Simulation summary

With AM05, we obtain for TaMoCN [#166] a calculated bandgap energy of 0.00 eV. With SCAN+rVV10, we obtain for Hf₂NbGa₂ [#127] (using the Ta₂NbGa₂ cell parameters) a calculated bandgap energy of 0.00 eV. Calculations on NS₂ [#102] (at 8 GPa) with HSE06+D3(BJ) yield a calculated bandgap energy of 1.42 eV. With r²SCAN+rVV10, we obtain for carbon dioxide [#136] (at 2 GPa) a calculated bandgap energy of 7.24 eV. Calculations on ZrTiO4 [Pmmm] with WC yield a calculated bandgap energy of 1.91 eV. Measurements on ZrTiO4 (alloy, Pbcn) find a band gap of 3.65 eV (diffuse reflectance at room temperature). With LDA, we obtain for RuCo5Cu2 [Immm] (+4.5% shear strain between [001] and [100]) a calculated bandgap energy of 0.00 eV. Calculations on Cd3Hg2Te5 [Imm2] with HSE12 yield a calculated bandgap energy of 1.05 eV. With HSE, we obtain for CaAg₂PbSSe₃ [#1] (at 2 GPa) a calculated bandgap energy of 0.00 eV. With optB88-vdW, we obtain for NiRuCu₃ [#44] a calculated bandgap energy of 0.00 eV. With GGA-PBEsol, we obtain for RbK₂Cu₃P₂ [#166] a calculated bandgap energy of 1.17 eV. Calculations on In₂AlAs₃ [#44] with r²SCAN yield a calculated bandgap energy of 0.81 eV. Calculations on In3Ga2AsSb4 [R3m] (+1% biaxial strain in the (0001) plane, other dimensions held) with r²SCAN yield a calculated bandgap energy of 0.00 eV.